* Mg2ZnCd5O8 (Cm): AM05 reciprocal of the direction-averaged inverse hole effective mass 0.512 mₑ
* CsNaH2O2 (Pm), neutral native Na interstitial, 48 atoms per supercell: PBE (remark: doubtful) cell spin magnetic moment 0.167 μ_B, largest on-site spin moment 0.003 μ_B
* AlBNP (P-6m2), neutral B-on-P antisite, 48 atoms per supercell: PBE+D3(BJ) cell spin magnetic moment 0.084 μ_B, largest on-site spin moment 0.010 μ_B
* Bi2O2Se (I4/mmm), (101) surface, 11.2 Å film: HSE06@PBE conduction band minimum below the vacuum level 3.08 eV
* SnSb2Se2Te2 (R3m), free-standing 2D crystal, layer number N = 1: HSE06 theoretical Eg (direct) 0.696 eV
* AgCuAl2 (Pmm2): PBE DOS within ~0.4 eV of EF 0.270 states/eV per atom
* ScVSi2S2 (P4mm), Ti substituting for V, 1 in 4: PBEsol DOS within ~0.4 eV of EF 0.412 states/eV per atom
* spinel CdIn2O4 (Fd-3m), neutral In vacancy, 28-atom cell, from the pure elements: PET-OMat-S (machine-learned potential) formation energy E_f 8.23 eV
* TiTaAl4 (Amm2), (010) surface, 5.9 Å thick: PBEsol work function Φ 4.36 eV
* ScVNO (R3m), (11-20) surface, 4.5 Å film: PBEsol (remark: doubtful) specific surface energy 2.17 J/m2
* Hf3TiO8 (C222), neutral O vacancy (site 2 of 3), 36-atom supercell, referenced to the pure elements: optB86b-vdW (remark: doubtful: it includes the strain energy of another functional's geometry) formation energy E_f 7.00 eV
* MgLu2S4 (I41/amd), Mg-site Ag, substitution level 1/4: RPBE theoretical widest DOS gap near the Fermi level EF 1.820 eV, theoretical energy separation between the highest filled and lowest empty states 0.000 eV
* HfZrGa (Ima2): r2SCAN formation enthalpy -0.50 eV per atom
* trisilver tetroxide (P21/c): MACE-MPA-0 (machine-learned potential) atomic volume 13.7 Å³/atom [experiment: volume = 12.84 Å³/atom (diffraction)]
* MoGeC2 (P3m1): PBEsol DOS within ~0.2 eV of EF 0.422 states/eV per atom
* InBP2 (R3m), neutral B-on-P antisite (4-fold site), 28-atom supercell, referenced to the pure elements: PET-MAD-S 1.6 (machine-learned potential) formation energy E_f 1.33 eV
* Ga2TeSe (P63mc): r²SCAN+D3(BJ) theoretical VBM–CBM gap 0.90 eV [experiment: GaTe0.5Se0.5 (alloy, monoclinic, C2/m): band gap = 1.8 eV (nanostructure, photoluminescence)]
* Cu2ZnSnS4 (I-42m), neutral S interstitial, 32-atom cell, from the pure elements: MACE-MPA-0+D3(BJ) (machine-learned potential) formation energy E_f 1.79 eV
* NiNbO4 (P2/c): r2SCAN min. internuclear distance 1.868 angstrom
* GeSiO4 (Cmmm), Si-site Ga, substitution level 1/8: PBEsol theoretical widest DOS gap near the Fermi level EF 3.108 eV, theoretical energy separation between the highest filled and lowest empty states 0.000 eV
* OsRuFe6C8 (R3): vdW-DF-cx (remark: doubtful: it includes the strain energy of another functional's geometry) formation enthalpy 0.49 eV per atom
* NaLiH4O2Cl2 (Cmcm): r2SCAN average electron effective mass 0.47 mₑ
* TiSnS2Se2 (Pm), free-standing 2D crystal, 3-layer: r²SCAN+D3(BJ)-ATM (remark: doubtful) cleavage energy 0.27 J/m2
* Bi2Sb2Se3Te3 (Cm): PBE theoretical VBM–CBM gap 0.66 eV
* Ti3CrN4 (P4/mmm), N-site S (next to 1 Cr and 5 Ti), substitution level 1/16: r2SCAN DOS within ~0.4 eV of EF 0.418 states/eV per atom, spin polarisation of the electronic states near the Fermi level 0.45 %, cell spin magnetic moment 0.615 μ_B, largest on-site spin moment 2.828 μ_B
* SnSSe (Cm), sheet, 2 layers: PBE+D3(BJ) (remark: doubtful) valence band maximum below the vacuum level 6.11 eV
* wurtzite ZnSe (P63mc), (11-20) surface, 7.9 Å film: HSE06@PBE conduction band minimum below the vacuum level 3.34 eV [experiment: ZnSe (F-43m): electron affinity = 4.09 eV (approximate value)]
* SnGeO4 (I-4m2): PBE a-axis lattice constant 3.921 angstrom, c lattice constant 9.817 angstrom
* Sn3SiGe2 (Imm2): vdW-DF-cx DOS within ~0.4 eV of EF 0.131 states/eV per atom
* CrGeTe2 (Pnnm), (100) surface, 13.6 Å thick: PBE theoretical VBM–CBM gap 0.00 eV
* AlH3 (Fd-3m), neutral Al vacancy, 64-atom cell, Al-rich: r²SCAN+D3(BJ) (remark: doubtful: it includes the strain energy of another functional's geometry) formation energy E_f 8.59 eV
* CuAl2-type Ta2Ni (I4/mcm), Co substituting for Ni, 1 in 8: MACE-MPA-0 (machine-learned potential) substitution energy E_sub -0.13 eV